compound & space group & case & functional & remark & volume per atom [Å³/atom] & expt. \\
\hline
NiCu$_{2}$Al & F$\bar{4}$3m, #216 & - & DFT (PBEsol) & - & 11.6 & - \\
rock salt gallium(II) telluride & - & -2% uniaxial strain along [111] & rMS-RPBEl & - & 25.0 & unstrained GaTe (C2/m): volume 29.94 Å³/atom (diffraction) \\
NaInGeF$_{6}$ & P312, #149 & - & PET-MAD-S 1.6 (machine-learned potential) & - & 17.1 & - \\
ZnAu$_{2}$Sn & Fm$\bar{3}$m, #225 & - & HSE06 hybrid DFT & - & 19.0 & - \\
FeSi-type RuSi & P213 & +0.5% uniaxial strain along [110] & SOGGA11 & - & 13.5 & - \\
LiMgPdSn-type MnFeCoSi & - & - & vdW-DF-cx & - & 10.7 & - \\
anatase-type zirconium oxide & I4$_{1}$/amd, #141 & - & r2SCAN+D3(BJ) & - & 14.3 & ZrO2 (P21/c): volume 11.72 Å³/atom (diffraction) \\
Nb$_{5}$Fe & P4/mmm, #123 & - & MEAM (force field) & - & 16.8 & - \\
FeNiCu$_{2}$ & I$\bar{4}$m2, #119 & - & r2SCAN meta-GGA & - & 11.4 & - \\
KAgSe & P6$_{3}$/mmc, #194 & - & HSE06 hybrid DFT & - & 28.0 & KAgSe (P4/nmm): volume 25.84 Å³/atom (diffraction) \\
Sr2IrRhIn4 & Amm2 & - & DFT (PBEsol) & - & 23.4 & - \\
CsKH$_{2}$Cl$_{4}$ & I422, #97 & - & r2SCAN meta-GGA & - & 27.5 & - \\
YSc5N4 & C2/m & - & DFT (PBEsol) & - & 14.5 & - \\
Ge$_{2}$Sn$_{3}$ & Imma, #74 & - & PET-OMAD-S (machine-learned potential) & - & 29.8 & - \\
AlScIrPt & F$\bar{4}$3m, #216 & - & DFT-LDA & - & 14.9 & - \\
Ca$_{2}$IrCuC & P4/mmm, #123 & - & PET-OMat-S (machine-learned potential) & - & 19.9 & - \\
In$_{7}$AlP$_{8}$ & R3m, #160 & - & GFN1-xTB (tight binding) & - & 25.9 & - \\
NbTa$_{3}$ & Immm, #71 & at 8 GPa & MS-B86bl & - & 17.1 & - \\
Mo$_{2}$Si & P$\bar{3}$m1, #164 & - & SevenNet-l3i5 (machine-learned potential) & - & 14.8 & - \\
TaMo$_{2}$CrN$_{2}$ & P4mm, #99 & - & SevenNet-l3i5 (machine-learned potential) & - & 11.8 & - \\
Rh$_{6}$CuNiAl$_{4}$ & I4/mmm, #139 & - & DFT (PBEsol) & - & 12.9 & - \\
Li$_{2}$GeSe$_{3}$ & Imm2, #44 & - & DFT (PBEsol) & - & 23.1 & - \\
half-Heusler lithium zinc phosphide & - & - & PET-MAD-S 1.6 (machine-learned potential) & - & 15.5 & volume 16.08 Å³/atom (diffraction) \\
Pt$_{2}$CuAl & P4/mmm, #123 & - & r2SCAN+SOC & - & 13.7 & - \\
rhombohedral S1 Se1 Te2 Zn4 & #160 & - & Stillinger-Weber (force field) & - & 24.9 & - \\
InAlPSb & Pmm2, #25 & at 2 GPa & PET-MAD-S 1.6 (machine-learned potential) & - & 26.4 & - \\
Sc$_{7}$AlN$_{8}$ & P4/mmm, #123 & - & HSE06 hybrid DFT & - & 11.0 & - \\
SrRu$_{2}$O$_{6}$ & P$\bar{3}$1m, #162 & - & DFT (PBEsol) & - & 13.5 & - \\
BaInGa$_{3}$ & I$\bar{4}$m2, #119 & +3% biaxial strain in the (001) plane & rev-vdW-DF2 & - & 25.3 & - \\
La$_{2}$InAl & Fm$\bar{3}$m, #225 & - & DFT-LDA & - & 27.8 & - \\
NaCl$_{2}$ & C2/m, #12 & - & HSE06 hybrid DFT & doubtful: it relaxed to a cell whose proportions differ from the given one's by over 8% & 27.3 & - \\
TiMo$_{7}$ & Cmmm, #65 & - & HSE06 hybrid DFT & - & 15.4 & - \\